First-principles data

Calculations on Zn2Cu2Ca3P4 (P-3m1, No. 164) with r²SCAN+rVV10 yield a volume per atom of 18.4 Å3/atom. In the lab, it shows a volume of 18.71 Å³/atom (diffraction).